Calculations on Fe2Ni [I4/mmm] (started as Fmmm) with WC yield a ΔEf of 0.0 eV/atom.
Calculations on HfCSi2Te8 [P3m1, No. 156] with rev-vdW-DF2 yield a ΔEf of 0.7 eV/atom.
Calculations on NiRu5Ta2Ti2 [P4mm, No. 99] with DFT-PBEsol yield a ΔEf of -0.4 eV/atom.
Calculations on Fe17Sc2C3 [R-3m, No. 166] with WC (remark: doubtful: it includes the strain energy of another functional's geometry) yield a ΔEf of -0.1 eV/atom.
Calculations on TiMgH3 [Cmcm, No. 63] with AM05 (remark: doubtful: it includes the strain energy of another functional's geometry) yield a ΔEf of -0.2 eV/atom.
With rev-vdW-DF2, we obtain for MoTiS4 [P-6m2, No. 187] a ΔEf of -1.2 eV/atom.
Calculations on Bi6Fe2Ti3O18 [Cm] with PBE+U yield a ΔEf of -2.2 eV/atom.
Calculations on PbLaLiP2 [Pmmm, No. 47] with SCAN (remark: doubtful: it includes the strain energy of another functional's geometry) yield a ΔEf of -0.8 eV/atom.
In the lab, HfTiO4 (orthorhombic alpha-PbO2 type, disordered, Pbcn) shows a formation enthalpy of -2034 kJ/mol (powder, 298 K, oxide-melt solution calorimetry with tabulated oxide enthalpies). Calculations on hafnium titanate [P-4m2, No. 115] with DFT-PBE yield a ΔEf of -3.2 eV/atom.
When Ni3Si (Pm-3m) is measured, the formation enthalpy is -149 kJ/mol (298 K). Calculations on trinickel silicide [Fm-3m, No. 225] with DFT-r2SCAN (remark: doubtful: it includes the strain energy of another functional's geometry) yield a ΔEf of -0.3 eV/atom.
In experiments on TiP (P63/mmc), the formation enthalpy is -282.8 kJ/mol (298 K). With DFT (LDA), we obtain for TiP [P-6m2] a ΔEf of -1.1 eV/atom.
Calculations on AlHgO2 [R-3m, No. 166] with SevenNet-l3i5 (machine-learned potential) yield a ΔEf of -1.8 eV/atom.
Calculations on gold(III) sulfide [Fdd2, No. 43] with DFT-PBE yield a ΔEf of 0.1 eV/atom.
With SevenNet-l3i5 (machine-learned potential), we obtain for B19 IrW a ΔEf of -0.3 eV/atom.
With MACE-MPA-0 (machine-learned potential), we obtain for Pd2Co5Fe [P3m1, No. 156] a ΔEf of 0.1 eV/atom.
With DFT-r2SCAN, we obtain for InSc3YN5 [R3m, No. 160] (remark: doubtful: it includes the strain energy of another functional's geometry) a ΔEf of -1.7 eV/atom.
With revPBE, we obtain for W2Hf2SrS6 [P4/mmm, No. 123] (remark: doubtful: it includes the strain energy of another functional's geometry) a ΔEf of -1.0 eV/atom.
With PBE+U, we obtain for NiSr2P2O8 [C2/m, No. 12] a ΔEf of -2.9 eV/atom.
Measurements on FeSi (P213) find a formation enthalpy of -78.659 kJ/mol (298 K). With DFT-PBE, we obtain for iron monosilicide [P6_3/mmc, No. 194] (initialized in the NiAs-type phase) (remark: doubtful) a ΔEf of -0.3 eV/atom.
Calculations on ZnAuMn2 [P4/mmm, No. 123] with MACE-MPA-0 (machine-learned potential) yield a ΔEf of 0.0 eV/atom.
With PET-OMat-S (machine-learned potential), we obtain for Pt3Zn3Sn2 [P-6m2] a ΔEf of -0.3 eV/atom.
With DFT-PBEsol, we obtain for CdMnTe2 [P4/mmm] (remark: not the ground state) a ΔEf of -0.1 eV/atom.
Calculations on BeZn3S3Se [R3m] with DFT-PBE (remark: doubtful: it includes the strain energy of another functional's geometry) yield a ΔEf of -0.8 eV/atom.
Calculations on Eu2Ir3Zn10 [P4/mbm] with PBE+U yield a ΔEf of -0.2 eV/atom.
Calculations on V4Al2CO [P-3m1] with DFT-PBE (remark: doubtful: it includes the strain energy of another functional's geometry) yield a ΔEf of -0.8 eV/atom.
Experimentally, Pt3Y (Pm-3m) has a formation enthalpy of -347.6 kJ/mol (direct synthesis calorimetry). Calculations on L12 Pt3Y with DFT-PBEsol yield a ΔEf of -1.0 eV/atom.
Calculations on Zn6B2C3O3 [Pmm2, No. 25] with MACE-MPA-0 (machine-learned potential) yield a ΔEf of -0.1 eV/atom.
With DFT-PBE, we obtain for rammelsbergite (nickel diarsenide) [Pnnm, No. 58] a ΔEf of -0.3 eV/atom.
With DFT-r2SCAN, we obtain for TaSi2CGe2 [P3m1, No. 156] (remark: doubtful: it includes the strain energy of another functional's geometry) a ΔEf of 0.3 eV/atom.
With PET-OMat-S (machine-learned potential), we obtain for CdEuSTe [R3m, No. 160] a ΔEf of -1.1 eV/atom.
Calculations on InB5N4P2 [Cm, No. 8] with MACE-MPA-0 (machine-learned potential) (remark: doubtful: it includes the strain energy of another functional's geometry) yield a ΔEf of -0.3 eV/atom.
Calculations on CdCa2Sb [Amm2, No. 38] with DFT (LDA) yield a ΔEf of -0.8 eV/atom.